Simulation summary

formula; space group; functional; remark; E_f [eV/atom]; experimental value
LiAuI₄; P2₁/c, #14; r2SCAN+D3(BJ); doubtful: it includes the strain energy of another functional's geometry; -0.8; -
Al₂NP; R3m, #160; PBEsol+D3(BJ); doubtful: it includes the strain energy of another functional's geometry; -0.7; -
NaCl-type HoBi; -; r²SCAN; -; -1.2; formation enthalpy -224 kJ/mol, or -1.161 eV/atom (powder, 298 K, high-temperature direct synthesis calorimetry)
IrNiGe₂; Pmn2₁, #31; LDA; doubtful: it includes the strain energy of another functional's geometry; -0.4; -